When CsAgO (I4/mmm) is measured, a = 10.243, c = 6.168 Å (diffraction). When CsAgO (KAgO type, I-4) is measured, the density is 5.1 g/cm³ (directly measured density). Within PBE, CsAgO (I4/mmm) is found to have a density of 4.986 g/cm³, a mean distance to the nearest neighbour of 2.394 Å, a lattice constant a of 10.42 Å, a lattice constant c of 6.306 Å and a mean distance from the Cs site to its 4 nearest neighbours of 3.102 Å.
CuAu-ordered Ga0.5Al0.5N (P-4m2) (ε_biax = +3% in the (110) plane) was studied in HSE06, where its calculated smallest direct gap equals 3.799 eV.
Within BLYP, Hf3Al3C5 (P63/mmc) (remark: doubtful: it includes the strain energy of another functional's geometry) is found to have an energy of formation of -0.78 eV per atom.
Within vdW-DF-cx, WC-type MoP (ε_biax = +2% in the (10-10) plane) is found to have a density of states within about 0.2 eV of the Fermi level of 0.393 states/eV per atom, a mean Fermi velocity of 6.164 10⁵ m/s, an energy relative to the unstrained cell of 16.01 meV/atom and a mean in-plane stress, positive in tension of 8.899 GPa.
HfSi2C3 (P3m1) was studied in MACE-MPA-0 (machine-learned potential) (remark: without LO-TO splitting), where its top optical phonon equals 765 cm⁻¹.
Fe6BP (C2) was studied in PBE, where its energy of formation equals -0.28 eV per atom.
A freestanding sheet of Zn2PBr was studied in PBEsol, where its lattice constant a equals 3.957 Å, its mean distance to the nearest neighbour equals 2.350 Å and its height between the outermost atoms equals 3.581 Å.
Sc5InN6 (P4/mmm) was studied in r2SCAN (remark: without LO-TO splitting), where its top optical phonon equals 657 cm⁻¹.